Simulation summary

As measured, CrN (Fm-3m) has a bulk modulus of 257 GPa (powder, 300 K, synchrotron X-ray diffraction in a large-volume press). When rocksalt CrN is calculated with DFT-PBEsol (remark: not the ground state), the compression modulus is 209 GPa.